Computed values

crystal, symmetry, system, functional, remark, result, measured
Nb2VAu, No. 123, "(1 1 0) slab, 11.4 Å film", HISS, -, work function 4.36 eV, -
Fr4TlBr5, I4, "(100) surface, 11.3 Å film", MS0, -, electron affinity 1.14 eV, -
UPdIn, No. 189, "Ni incorporated on the Pd sublattice (Ni(Pd)) (next to 6 In and 3 U), 11.1% Ni", HSE06, -, density of states within about 0.4 eV of the Fermi level 0.463 states/eV per atom; spin polarisation near the Fermi level 12.78 %; net spin moment of the cell 20.66 μB; largest spin moment on one atom 2.057 μB, -
ilmenite NiTiO3, No. 148, -, PBEsol, not the ground state, lattice constant a 5.003 Å; lattice constant c 13.55 Å, "a = 5.044, c = 13.819 Å (ilmenite)"
Zr2Fe3Si, No. 194, "(10-10) slab, 4.3 Å film", HISS, -, net magnetic moment 1.30 μB/atom, -
AlInGa6Te6S2, No. 8, -, LDA, doubtful: it includes the strain energy of another functional's geometry, energy of mixing from InGa3Te3S and AlGa3Te3S in the P3m1 structure -6.599 meV/atom, -
ScFe2SnO6, No. 146, -, r2SCAN, -, lattice constant a 5.244 Å; lattice constant c 14.04 Å, -
SrSi2-type BaSi2, -, -, PBEsol, -, formation energy -0.43 eV/atom, "BaSi2 (Pnma): formation enthalpy -140 kJ/mol (powder, Knudsen effusion vapour pressures)"
Nb10MoW, No. 12, -, PBEsol, -, mean distance from Mo to its 8 nearest neighbours 2.801 Å; mean distance from W to its 8 nearest neighbours 2.808 Å, -
Ag12GaSn3, No. 123, -, AM05, -, density of states within about 0.4 eV of the Fermi level 0.303 states/eV per atom, -
HgZn7S7Te, No. 6, "neutral Zn vacancy defect (Vac(Zn)) (site 1 of 7), 32-atom cell", EV93, "doubtful: the moment doesn't fit the electron count, so bands are partly filled on this k-mesh", net spin moment of the cell 1.051 μB; largest spin moment on one atom 0.157 μB, -
In3AlN4, No. 156, "Zn incorporated on the In sublattice (Zn(In)) (site 1 of 6), 1 in 18", HSE06, "doubtful: a missing or small moment may come from starting with too little spin, or none", calculated widest gap near the Fermi level 0.858 eV; calculated gap between filled and empty levels 0.000 eV; net spin moment of the cell 0.000 μB; largest spin moment on one atom 0.000 μB, -
Zr2Se3Te, Cm, "sheet, 1 layer", r2SCAN+D3(BJ), -, electron affinity 5.07 eV, -
SiSn, No. 95, "(0 0 1) slab, 8.9 Å film, hydrogen-capped", PBEsol, -, ionization energy 4.94 eV, -
ZrSn4S2Se8, No. 8, -, r2SCAN+D3(BJ), -, formation energy -0.67 eV/atom, -
Zr4S7Se, Cm, "sheet, 2 layers", r2SCAN+D3(BJ), -, electron affinity 5.30 eV, -
GeSb2Te4, No. 160, "Cl incorporated on the Te sublattice (Cl(Te)) (next to 6 Sb), 1 in 28", HSE06, doubtful, calculated widest gap near the Fermi level 0.479 eV; calculated gap between filled and empty levels 0.000 eV, -
Zr10Ti2PdIn3, No. 99, middle pair, HSEsol, doubtful: it includes the strain energy of another functional's geometry, interaction energy of the pair (negative for attraction) -0.244 eV, -
Re2SSeTe2, No. 2, "nanosheet, 2 layers", optB88-vdW, -, electron affinity 4.13 eV, -
BeZnTe2, No. 156, "(11-20) slab, 4.1 Å film", HSE06, -, electron affinity 2.61 eV, -
Mg3Cd3S4Te2, No. 8, "Li incorporated on the Mg sublattice (Li(Mg)) (site 1 of 3), 1 in 9", PBEsol, doubtful, substitution energy 0.72 eV, -
chalcopyrite CuBSe2, -, "(1 1 0) slab, 9.3 Å film", LDA, doubtful: it includes the strain energy of another functional's geometry, surface energy 0.52 J/m2, -
BaPd2Ge, P63/mmc, "neutral Pd vacancy, 32-atom cell", r2SCAN+SOC, -, density of states within about 0.4 eV of the Fermi level 0.552 states/eV per atom, -
BaMgAu2Al2, P-3m1, "La substituting for Ba, 1 in 9", PBEsol, doubtful, substitution energy -0.14 eV, -
Sn3CuAg2, No. 167, -, r2SCAN-L, -, density of states within about 0.4 eV of the Fermi level 0.378 states/eV per atom, -
cubic ZnTe, -, -, evGW0@r2SCAN, -, calculated widest gap near the Fermi level 2.486 eV; calculated gap between filled and empty levels 2.486 eV, band gap 2.26 eV (bulk)
ZrNbAl4, F-43m, "Hf substituting for Zr, 1 in 4", HSE12, -, density of states within about 0.4 eV of the Fermi level 0.312 states/eV per atom, -
HgZn4S2Te3, No. 8, "(0 1 0) slab, 8.3 Å film", r2SCAN+SOC, doubtful: it includes the strain energy of another functional's geometry, surface energy 0.25 J/m2, -
Sr3Ga3Ge2TaO14, No. 150, "neutral Sr vacancy defect (Vac(Sr)), 46-atom cell", r2SCAN+D3(BJ)-ATM, -, net spin moment of the cell 2 μB; largest spin moment on one atom 0.439 μB, -
La3Ir3Ga2, P21/m, "neutral Ir vacancy (8-fold site), 32-atom cell", r2SCAN, -, mean outward shift of the defect site's first shell of neighbours 0.052 Å; largest shift of a host atom 0.134 Å, -
Ti4Ni7AgAl4, P-43m, -, EAM (force field), -, volume 14.5 Å³/atom, -
Sr2PtCu3Ge4, No. 21, -, HSE06, -, density of states within about 0.4 eV of the Fermi level 0.345 states/eV per atom, -